Computed values

LaGaSnGe (space group Pmmm)
functional: r2SCAN meta-GGA
mean atomic volume: 23.8 Å³/atom

RuPdAl2 (space group Fm-3m)
functional: r2SCAN meta-GGA
mean atomic volume: 13.5 Å³/atom

C8H2Cl2N2O2 (space group Pnma)
functional: r2SCAN+rVV10
mean atomic volume: 13.4 Å³/atom

Ti4Mo3 (space group C2/m)
functional: r2SCAN meta-GGA
mean atomic volume: 16.1 Å³/atom

PbOs(PO4)2 (space group C2/m)
functional: r2SCAN meta-GGA
mean atomic volume: 13.2 Å³/atom

CsAg2I3 (space group Pnma)
functional: r2SCAN+rVV10
mean atomic volume: 38.5 Å³/atom
experimental value: volume = 39.52 Å³/atom (diffraction)

BaSr2Pt9 (space group R-3m)
functional: r2SCAN meta-GGA
mean atomic volume: 19.6 Å³/atom

Co3Mn(PO4)4 (space group Pm)
functional: r2SCAN+U
mean atomic volume: 11.2 Å³/atom

CaRh2O4 (space group Fd-3m)
functional: r2SCAN meta-GGA
mean atomic volume: 12.5 Å³/atom
experimental value: CaRh2O4 (Pnma): volume = 10.48 Å³/atom (diffraction)

V2WB6 (space group P6/mmm)
functional: r2SCAN meta-GGA
mean atomic volume: 8.1 Å³/atom

Ra2TeF2 (space group I4/mmm)
functional: r2SCAN+rVV10
mean atomic volume: 28.6 Å³/atom

Li4RhO4 (space group P-1)
functional: r2SCAN meta-GGA
mean atomic volume: 10.1 Å³/atom